Computed values

Q: What does DFT-PBEsol give for rutile germania (P42/mnm, #136) (under uniaxial strain of +1.6% in the [100] direction, other dimensions fixed) (remark: without LO-TO splitting)?
A: The highest optical phonon frequency at Γ is 806 1/cm.
As measured, unstrained GeO2 (rutile-type, P42/mnm) has a highest zone-centre phonon of 873 cm⁻¹ (300 K, micro-Raman spectroscopy).

Q: What does Tersoff (force field) give for wurtzite ZnO (P63mc) (+2% uniaxial strain along [11-20], other dimensions held) (remark: without LO-TO splitting)?
A: The highest optical phonon frequency at Γ is 668 1/cm.
As measured, unstrained ZnO (P63mc) has a highest zone-centre phonon of 551.7 cm⁻¹ (single crystal, 10 K, inelastic neutron scattering).

Task: estimate the PET-OMat-S (machine-learned potential) result for Ca2AuAgSb4 (calcium gold silver antimonide) (P-4m2, #115) (remark: without LO-TO splitting).
Answer: highest optical phonon frequency at Γ 171 1/cm

Task: estimate the DFT-PBE result for anatase-type zirconium dioxide (remark: without LO-TO splitting).
Answer: highest optical phonon frequency at Γ 595 1/cm
In experiments on ZrO2 (monoclinic, P21/c), the highest zone-centre phonon is 757 cm⁻¹ (highest Raman-active mode, Raman spectroscopy).

Q: What does DFT-PBEsol give for Be2Zn2S3Se (P3m1) (remark: without LO-TO splitting)?
A: The highest optical phonon frequency at Γ is 609 1/cm.

Task: estimate the PET-OMAD-S (machine-learned potential) result for Li2SnMoO6 (lithium tin molybdenum oxide) (R-3, #148) (biaxially strained by -4.5% in the (0001) plane, cell otherwise fixed) (remark: without LO-TO splitting).
Answer: highest optical phonon frequency at Γ 883 1/cm

Task: estimate the PBEsol+D3 result for Zn4TeSe3 (P-43m, #215) (remark: without LO-TO splitting).
Answer: highest optical phonon frequency at Γ 233 1/cm

Q: What does MACE-MPA-0 (machine-learned potential) give for GeZn3O4 (P4/mmm, #123) (remark: without LO-TO splitting)?
A: The highest optical phonon frequency at Γ is 451 1/cm.

Task: estimate the MACE-MPA-0 (machine-learned potential) result for Hf2TaTiO8 (hafnium tantalum titanium oxide) (Pm, #6) (remark: without LO-TO splitting).
Answer: highest optical phonon frequency at Γ 669 1/cm

Q: What does Stillinger-Weber (force field) give for Zn7SSe6 (Imm2, #44) (remark: without LO-TO splitting)?
A: The highest optical phonon frequency at Γ is 435 1/cm.

Q: What does DFT-PBEsol give for HfSiO4 (Cmmm) (on the lattice of TiSiO4) (remark: without LO-TO splitting)?
A: The highest optical phonon frequency at Γ is 982 1/cm.
Measurements on unstrained HfSiO4 (I41/amd) find a highest zone-centre phonon of 1018 cm⁻¹ (Raman spectroscopy).

Q: What does PET-OMat-S (machine-learned potential) give for the Ba-Eu-Al compound BaEuAl8 (Cmmm, #65) (remark: without LO-TO splitting)?
A: The highest optical phonon frequency at Γ is 361 1/cm.

Q: What does PET-OMat-S (machine-learned potential) give for titanium monosilicide (Cmmm, #65) (remark: without LO-TO splitting)?
A: The highest optical phonon frequency at Γ is 368 1/cm.

Q: What does DFT-PBE give for a 2D sheet of Ge2SSe (remark: without LO-TO splitting)?
A: The highest optical phonon frequency at Γ is 302 1/cm.

Q: What does Stillinger-Weber (force field) give for a sheet of MoTe2 (-0.5% biaxial strain in its plane) (remark: without LO-TO splitting)?
A: The highest optical phonon frequency at Γ is 331 1/cm.

Task: estimate the rigid-ion Morse (force field) result for aluminum oxide (R3m, #160) (remark: without LO-TO splitting).
Answer: highest optical phonon frequency at Γ 883 1/cm
Measurements on Al2O3 (corundum, R-3c) find a highest zone-centre phonon of 751 cm⁻¹ (ceramic, Raman backscattering).

Task: estimate the DFT-PBE result for a 2D sheet of tantalum disulfide (both in-plane lattice constants changed by -0.8%) (remark: without LO-TO splitting).
Answer: highest optical phonon frequency at Γ 387 1/cm

Task: estimate the DFT-PBEsol result for GaP (R-3m) (+0.5% biaxial strain in the (11-20) plane) (remark: without LO-TO splitting).
Answer: highest optical phonon frequency at Γ 453 1/cm
As measured, unstrained GaP (zinc blende, F-43m) has a highest zone-centre phonon of 367 cm⁻¹ (Raman spectroscopy).

Q: What does Vashishta (force field) give for β-quartz silica ((10-10) biaxial strain, ε = -3%) (remark: without LO-TO splitting)?
A: The highest optical phonon frequency at Γ is 675 1/cm.
As measured, unstrained SiO2 (P42/mnm) has a highest zone-centre phonon of 966.2 cm⁻¹ (Raman).

Q: What does MACE-MPA-0 (machine-learned potential) give for LiAsP3O10H (C2, #5) (remark: without LO-TO splitting)?
A: The highest optical phonon frequency at Γ is 1270 1/cm.

Q: What does AM05 give for WGe (P-6m2) (remark: without LO-TO splitting)?
A: The highest optical phonon frequency at Γ is 280 1/cm.

Q: What does DFT-PBEsol give for Sc2GaAlSe6 (scandium gallium aluminum selenide) (R3, #146) (remark: without LO-TO splitting)?
A: The highest optical phonon frequency at Γ is 321 1/cm.

Q: What does r2SCAN+D3(BJ)-ATM give for indium monotelluride (P63/mmc, #194) (fixed InSe cell) (remark: without LO-TO splitting)?
A: The highest optical phonon frequency at Γ is 241 1/cm.

Task: estimate the DFT-PBE result for YScGaN3 (yttrium scandium gallium nitride) (P3m1, #156) (fixed YScInN3 cell) (remark: without LO-TO splitting).
Answer: highest optical phonon frequency at Γ 539 1/cm

Q: What does PET-OMAD-S (machine-learned potential) give for ScBiO2Te (I4mm) (-3% biaxial strain in the (110) plane) (remark: without LO-TO splitting)?
A: The highest optical phonon frequency at Γ is 511 1/cm.

Q: What does DFT-PBE give for K5RbS6 (potassium rubidium sulfide) (Amm2, #38) ((100) biaxial strain, ε = -3%) (remark: without LO-TO splitting)?
A: The highest optical phonon frequency at Γ is 471 1/cm.

Q: What does MACE-MPA-0 (machine-learned potential) give for Li4MoCrO8 (lithium molybdenum chromium oxide) (Amm2, #38) (remark: without LO-TO splitting)?
A: The highest optical phonon frequency at Γ is 890 1/cm.

Task: estimate the SevenNet-0 (machine-learned potential) result for AlSi2TaO8 (I-4m2, #119) (remark: without LO-TO splitting).
Answer: highest optical phonon frequency at Γ 1043 1/cm

Q: What does Vashishta (force field) give for wurtzite indium phosphide (at 0.5 GPa) (remark: without LO-TO splitting)?
A: The highest optical phonon frequency at Γ is 361 1/cm.
As measured, InP (zincblende, F-43m) at ambient pressure has a highest zone-centre phonon of 308.2 cm⁻¹ (4.2 K, quoted from earlier work).

Q: What does DFT-PBEsol give for lanthanum yttrium oxide (P3m1, #156) (under uniaxial strain of +3% in the [11-20] direction, other dimensions fixed) (remark: without LO-TO splitting)?
A: The highest optical phonon frequency at Γ is 485 1/cm.

Task: estimate the SevenNet-l3i5+D3(BJ) (machine-learned potential) result for ZrPtP2F2 (Pm, #6) (remark: doubtful: it relaxed to a cell whose proportions differ from the given one's by over 8%; without LO-TO splitting).
Answer: highest optical phonon frequency at Γ 563 1/cm

Task: estimate the PET-OMat-S (machine-learned potential) result for fluorite-type nickel disilicide (+2.4% uniaxial strain parallel to [001]) (remark: without LO-TO splitting).
Answer: highest optical phonon frequency at Γ 301 1/cm